Simulation summary

Calculations on Ge4TeS3Se4 (P1) with HSE06+D3(BJ) yield a calculated band gap Eg of 1.6 eV.
Calculations on Pt substituting for Nb in AlB2-type NbB2 (P6/mmm) (1 in 8) with vdW-DF-C09 (remark: doubtful: it includes the strain energy of another functional's geometry) yield a substitution energy of 4.1 eV.
With LDA, we obtain for AgSbS2 (P2/c) a calculated minimum direct band gap of 0.716 eV. Experimentally, AgSbS2 (miargyrite, monoclinic, Cc) has a band gap of 1.72 eV (powder, diffuse reflectance spectroscopy).
Calculations on Mg2YIn3 (Cmmm) with PBEsol (remark: without LO-TO splitting) yield a highest phonon wavenumber at q = 0 (without LO–TO splitting) of 221 cm⁻¹.
Calculations on the ScPdCuSn(1 1 0) surface (F-43m) (t_film = 4.5 Å) with PBEsol yield a surface energy γ of 1.3 J/m^2.
With HSE06, we obtain for HfU3N4 (Pm-3m) (remark: doubtful) a volume per atom of 14 Å3/atom.
Calculations on SrSnF6 (Fm-3m) with SevenNet-l3i5 (machine-learned potential) (remark: without LO-TO splitting) yield a highest phonon wavenumber at q = 0 (without LO–TO splitting) of 567 cm⁻¹.
With PBEsol, we obtain for a substitutional Zr impurity at the Ga site in α-AgGaO2 (substituted fraction x = 1/7) a substitution energy of -2.7 eV.
Calculations on the Pt3Zn2(0001) surface (R-3m) (t_film = 10.6 Å) with HSE06 (remark: doubtful: it includes the strain energy of another functional's geometry) yield a surface energy γ of 1.1 J/m^2.
With HSEsol, we obtain for the Sr3Al2Si2(0 1 0) surface (Immm) (t_film = 4.8 Å) an electronic density of states near the Fermi level (within about 0.2 eV) of 0.818 states/eV per atom.
With optPBE-vdW, we obtain for the Hf3RhCo2(1 0 0) surface (Cmmm) (t_film = 6.7 Å) a workfunction of 4.2 eV.
Calculations on SrPdP (Amm2) with r²SCAN yield a ΔHf of -1.1 eV atom⁻¹.